DFT results

Crystal & Symmetry & System & expt. & Theory & Remark & Result \\
\hline
Cr3B2 & P4/mbm & - & - & SevenNet-l3i5 (machine-learned potential) & - & lowest q = 0 optical phonon frequency ν_opt (minus sign if imaginary) 136.1 cm-1 \\
BiVO4 & Pbcn, no. 60 & - & - & hybrid DFT (HSE06) & - & computed energy band gap 3.9 eV \\
Zr2NiGeSi & C2/m, no. 12 & - & - & AM05 & - & electronic DOS in a window of about ±0.4 eV centered on the Fermi energy 0.552 states/eV per atom \\
ErAgTe2 & P-421m & - & - & PET-OMat-S (machine-learned potential) & - & cell volume per atom 29 A^3/atom \\
(11-20) PtPd surface & P-6m2, no. 187 & film thickness 12.2 Å & - & hybrid DFT (HSE06) & doubtful & electronic DOS in a window of about ±0.2 eV centered on the Fermi energy 1.092 states/eV per atom \\
NbGa & I41/amd & (110) surface, 7.7 Å film & - & DFT (r2SCAN) & - & electronic DOS in a window of about ±0.2 eV centered on the Fermi energy 0.513 states/eV per atom \\
Pd3Au8 & C2/m, no. 12 & mercury substitutional on gold (site 3 of 4), 1 out of 24 & - & mBEEF & - & electronic DOS in a window of about ±0.4 eV centered on the Fermi energy 0.317 states/eV per atom \\
In2TeS & R3m, no. 160 & free-standing 2D crystal, 1 layer thick & - & rVV10 & doubtful & EA 5.2 eV \\
TiPt8 & I4/mmm & Au substituting for Pt (next to 11 Pt and 1 Ti), 4.17% Au & - & PBEsol+DMFT & - & long-time d-shell moment in the paramagnet (maximum over sites) 0.037 Bohr magnetons; largest unscreened (instantaneous) d-shell local moment 1.541 Bohr magnetons \\
Co8InGaAl6 & Fmmm & - & - & BEEF-vdW & doubtful: it includes the strain energy of another functional's geometry & ΔHf -0.4 eV/atom \\
(100) GaAl4AsSb4 surface & Imm2, no. 44 & film thickness 8.6 Å & - & hybrid DFT (HSE06) & - & EA 3.9 eV \\
AgIn2PSe2 & I-4m2, no. 119 & - & - & MACE-MPA-0 (machine-learned potential) & - & cell volume per atom 28 A^3/atom \\
MoCuAl4 & I4/mmm & neutral Cu vacancy, 24-atom cell & - & r²SCAN+D3(BJ) & - & electronic DOS in a window of about ±0.4 eV centered on the Fermi energy 0.163 states/eV per atom \\
(010) Al2O3 surface & C2/c, no. 15 & film thickness 8.6 Å & bulk Al2O3 (R-3c): band gap = 8.8 eV & r²SCAN+D3(BJ)-ATM & - & computed minimum direct band gap 4.225 eV \\
Sr2HFCl2 & P-4m2 & neutral Sr vacancy, 24-atom cell & - & DFT (PBEsol) & - & computed occupied-unoccupied gap 1.093 eV \\
H2Ti6O13 & C2/m & neutral O vacancy (site 6 of 7), 42-atom cell, from the pure elements & - & r²SCAN+D3(BJ) & doubtful: it includes the strain energy of another functional's geometry & E_f 5.7 eV \\
Sn2GeSi2 & Imm2, no. 44 & - & - & SCAN & - & electronic DOS in a window of about ±0.4 eV centered on the Fermi energy 0.069 states/eV per atom \\
(11-20) Hg4ZnSe2Te3 surface & R3m, no. 160 & film thickness 8.9 Å & - & MS1 & - & ionization potential 5.2 eV \\
Mo2PtC & P-3m1 & (10-10) surface, 10.0 Å film & - & v2-sregTM & - & electronic DOS in a window of about ±0.2 eV centered on the Fermi energy 0.692 states/eV per atom \\
In2Ga4Te5Se & - & As substituting for Te (site 3 of 5) in a sheet, 1 in 15 & - & DFT (LDA) & doubtful & WF 5.2 eV \\
Mg5Rh6Sn & C2/m, no. 12 & - & - & DFT (r2SCAN) & - & unit cell dimension a 4.399 Å; cell length b 13.18 Å; unit cell dimension c 6.211 Å \\
TiZnGa & P-6m2, no. 187 & neutral antisite gallium on the titanium sublattice, 36-atom supercell & - & DFT (r2SCAN) & - & electronic DOS in a window of about ±0.4 eV centered on the Fermi energy 0.434 states/eV per atom \\
YRuPO & P4/nmm & neutral Ru-on-Y antisite, 32-atom cell & - & DFT (r2SCAN) & - & average outward relaxation of the first-neighbor shell around the defect 0.193 Å; largest host-atom relaxation distance 0.210 Å \\
SnPt3S4Se4 & P3m1, no. 156 & neutral antisite tin on the platinum sublattice (site 2 of 3), 36-atom simulation cell, with respect to the elemental phases & - & MACE-MPA-0+D3(BJ) (machine-learned potential) & - & E_f 0.1 eV \\